Within HSE06+D3(BJ), Au2AlGaSe4 (#23) (on the lattice of Au2AlGaS4) is found to have a theoretical lowest direct bandgap of 1.064 eV. Sr4GeTeSe4 (#87) was studied in HSE06, where its theoretical lowest direct bandgap equals 1.976 eV. C4H10Se (#1) was studied in HSE06+D3, where its theoretical lowest direct bandgap equals 4.809 eV and its directional harmonic mean hole mass ⟨1/mh*⟩⁻¹ equals 3.841 m_e. Within HSE06, TlZnSbBr6 (#149) (on the lattice of TlCdSbBr6) is found to have a theoretical lowest direct bandgap of 3.458 eV and a directional harmonic mean hole mass ⟨1/mh*⟩⁻¹ of 3.210 m_e. Within HSE12, Cd3SSe2 (#156) is found to have a theoretical lowest direct bandgap of 1.916 eV. Na4UO5 (#87) (+0.75% uniaxial strain along [001]) was studied in r²SCAN0, where its theoretical lowest direct bandgap equals 5.119 eV. LiIn5S4Se4 (#111) (+2% uniaxial strain along [110]) was studied in evGW0@r²SCAN, where its theoretical lowest direct bandgap equals 2.309 eV. In2Al2SbAs3 (#156) was studied in WC (remark: doubtful: the gap is so narrow that the bands may be crossed or inverted), where its theoretical lowest direct bandgap equals 0.033 eV. LiO2Br (#138) (+1.2% biaxial strain in the (001) plane) was studied in DD-RSH-CAM, where its theoretical lowest direct bandgap equals 5.075 eV. Within GW (G0W0 from PBE), Zn2SnSiO6 (#146) is found to have a theoretical lowest direct bandgap of 3.970 eV. LaAlTiO5 (#15) (+3% biaxial strain in the (001) plane, other dimensions held) was studied in PBEsol, where its theoretical lowest direct bandgap equals 3.601 eV. Within HSE06, Ca2NbN3 (#15) (-1% biaxial strain in the (010) plane) is found to have a theoretical lowest direct bandgap of 3.479 eV. Within HSEsol, ordered AlAs0.75Sb0.25 (#160) (+2% uniaxial strain along [0001], other dimensions held) is found to have a theoretical lowest direct bandgap of 1.268 eV and a directional harmonic mean hole mass ⟨1/mh*⟩⁻¹ of 0.263 m_e. Within GW (G0W0 from r²SCAN), Ca4HgTe4S (#71) is found to have a theoretical lowest direct bandgap of 1.723 eV. Within DD-RSH-CAM, calcium molybdenum oxide (CaMoO4) (#88) (at 16 GPa) is found to have a theoretical lowest direct bandgap of 6.223 eV. Experiment gives CaMoO4 (I41/a) at ambient pressure a band gap of 4.76 eV (single crystal, optical absorption edge). ordered Rb0.4Na0.6Br (#12) (-0.5% uniaxial strain along [001]) was studied in WC, where its theoretical lowest direct bandgap equals 3.975 eV. Within DD-PBE0, C6H8B2Se4 (P-1) is found to have a theoretical lowest direct bandgap of 4.238 eV. Mg2Pb2SbPAs2 (#1) was studied in HSE06, where its theoretical lowest direct bandgap equals 0.377 eV. ε-molybdic oxide (+1.5% shear strain between [100] and [010]) was studied in B1WC, where its theoretical lowest direct bandgap equals 4.102 eV and its median of the optical transition energies equals 7.083 eV. Experimentally, MoO3 (orthorhombic alpha-MoO3, Pnma) has a smallest direct gap of 3.2 eV (nanostructure, diffuse reflectance spectroscopy). Within evGW0@r²SCAN, KInF3 (#146) is found to have a theoretical lowest direct bandgap of 6.816 eV. Within revPBE0, In3Al2Sb3As2 (#8) is found to have a theoretical lowest direct bandgap of 1.455 eV. Within PBEsol+D3, C26H12Se8 (#2) (on the lattice of C26H12S8) is found to have a theoretical lowest direct bandgap of 1.178 eV. Ba3Ti2O7 (Imm2) was studied in HSE06, where its theoretical lowest direct bandgap equals 3.727 eV. Within vdW-DF3-opt2, C2N4O4Te3 (#15) (+2% uniaxial strain along [100]) is found to have a theoretical lowest direct bandgap of 0.740 eV. Cs2Mg2KTlTe4 (#8) was studied in PBEsol+D3(BJ), where its theoretical lowest direct bandgap equals 1.762 eV. MgAg2SnS4 (I222) was studied in LAK, where its theoretical lowest direct bandgap equals 2.357 eV. Within HSE06, In3Ga4Sb6As (#8) is found to have a theoretical lowest direct bandgap of 0.237 eV. Within HSE06, BaAgNaSe2 (#67) is found to have a theoretical lowest direct bandgap of 2.024 eV, a Hill shear modulus of 14.25 GPa, a Hill Young's modulus EH of 37.58 GPa, a Poisson's ratio from the Hill-averaged bulk and shear moduli of 0.318, a vL (polycrystal) of 3.203 km s⁻¹ and a polycrystalline transverse sound velocity of 1.654 km s⁻¹. Within HSE06, NaAgTlAlS4 (#82) (on the lattice of CuAgTlAlS4) is found to have a theoretical lowest direct bandgap of 2.638 eV and a directional harmonic mean hole mass ⟨1/mh*⟩⁻¹ of 1.234 m_e. wadsleyite (Mg2SiO4) (Imma) was studied in HSE06, where its theoretical lowest direct bandgap equals 6.655 eV. Measurements on Mg2SiO4 (forsterite, Pnma) find a band gap of 8.8 eV (298 K, approximate value). Cs2RbInF6 (Fm-3m) was studied in BLYP, where its theoretical lowest direct bandgap equals 5.195 eV. beta-bismuth orthoniobate (-1% biaxial strain in the (010) plane) was studied in r2SCAN, where its theoretical lowest direct bandgap equals 2.904 eV. Experimentally, BiNbO4 (P-1) has an optical gap of 3.36 eV (at an unstated temperature, by diffuse reflectance, on a polycrystal).